Computed values

We ran r2SCAN meta-GGA on AgNiSbXeF11 (space group C2/c) and found that its largest atomic magnetic moment is 1.65 μ_B, its saturation magnetic polarisation J_s is 0.00 T and its E(lowest non-FM order) − E(FM) is -24 meV per magnetic atom.

We ran r²SCAN+U on NiFe10O16 (space group C222_1) and found that its bulk modulus is 178 GPa.

When HfMoO5 (space group Pbcm) is calculated with r²SCAN+rVV10, the computed band-gap energy is 1.25 eV.

When Fe2TiO4 (space group C2/m) is calculated with HSE06 hybrid DFT, the volume per atom is 11.0 Å3/atom. In experiments on Fe2TiO4 (Fd-3m), the volume is 11.14 Å³/atom (diffraction).

When VPt2Al3 (space group Pmma) is calculated with r2SCAN meta-GGA, the net magnetic moment μ is 0.00 μ_B/atom.

We ran r2SCAN meta-GGA on PrZn3WN5 (space group Pna21) (remark: 4f moments left out) and found that its net magnetic moment μ is 0.00 μ_B/atom.

We ran r²SCAN+rVV10 on Al2HfTe5 (space group C2/m) and found that its net magnetic moment μ is 0.00 μ_B/atom.

When ScCrO4 (space group I4_1/amd) is calculated with r²SCANh, the E_g (r2SCANh) is 1.09 eV and the difference between the direct and fundamental band gaps (r2SCANh) is 0.33 eV.

When SrCaSc2O5 (space group Cmcm) is calculated with r2SCAN meta-GGA, the calculated density is 4.24 g/cm^3, the signed distance to the hull of all other phases (positive above) is 35 meV atom⁻¹ and the crystal binding energy relative to isolated atoms is 6.42 eV/atom.

When Ca3RuO5 (space group P-1) is calculated with r2SCAN meta-GGA, the calculated density is 4.24 g/cm^3, the signed distance to the hull of all other phases (positive above) is 54 meV atom⁻¹ and the crystal binding energy relative to isolated atoms is 5.50 eV/atom.

We ran PBEsol+DMFT at 600 K with a fixed double counting, paramagnetic on YMnFeB2 (space group I-4m2) (double counting: fixed, bands: pbesol, kelvin: 600) and found that its DMFT-calculated electronic gap of the paramagnet is 0.0 eV, its correlation-induced mass enhancement calculated with DMFT is 2.23, its DMFT-calculated electronic heat capacity coefficient per f.u. is 39.0 mJ/(mol K²), its largest screened local moment along one axis from paramagnetic DMFT is 1.23 μ_B and its largest instantaneous local magnetic moment along one axis from DMFT is 2.25 μ_B.

We ran r²SCAN+rVV10 on CuMgCdInSe4 (space group Pc) and found that its G-modulus is 18 GPa and its Young's modulus (Y) is 49 GPa.

When the (131) facet of Mn2Ir (space group Cmcm) is calculated with r2SCAN meta-GGA, the surface energy γ is 2.02 J/m2.

We ran r²SCAN+rVV10 on SiTeO5 (space group P-3c1) and found that its volume per atom is 12.8 Å3/atom.

We ran r²SCAN+rVV10 on Mn6C2N (space group I4_1/amd) and found that its calculated density is 6.33 g/cm^3, its signed distance to the hull of all other phases (positive above) is 79 meV atom⁻¹, its crystal binding energy relative to isolated atoms is 4.73 eV/atom and its Fermi-level density of states is 0.32 per eV per atom.

We ran r²SCANh on LiMgAl7P8 (space group F-43m) and found that its volume per atom is 20.0 Å3/atom.

We ran r2SCAN meta-GGA on BaPd6TiS8 (space group Pm-3) and found that its calculated density is 6.03 g/cm^3, its crystal binding energy relative to isolated atoms is 4.28 eV/atom and its Fermi-level density of states is 0.52 per eV per atom.

When La3NbS5 (space group P6_3/m) is calculated with r²SCAN+rVV10, the volume per atom is 25.6 Å3/atom.

We ran r2SCAN meta-GGA on Au2ScRuO6 (space group P-1) and found that its largest atomic magnetic moment is 1.40 μ_B, its saturation magnetic polarisation J_s is 0.00 T and its E(lowest non-FM order) − E(FM) is -58 meV per magnetic atom.

We ran r2SCAN meta-GGA on the (102) facet of Na2YbMgS3 (space group Pnma) (remark: perhaps lowered by a distortion) and found that its surface energy γ is 0.71 J/m2.

When Mn5SiB2 (space group I4/mcm) is calculated with r2SCAN meta-GGA, the computed band-gap energy is 0.00 eV. In experiments on it, the band gap is 0 eV (metallic, no gap).

When Fe3GaSn2 (space group P6/mmm) is calculated with r2SCAN meta-GGA, the bulk modulus is 107 GPa.

When ZnInTe (space group Imm2) is calculated with r²SCAN+rVV10, the volume per atom is 27.9 Å3/atom.

When YTiGe (space group Pnma) is calculated with DFT (PBEsol), the net magnetic moment μ is 0.36 μ_B/atom.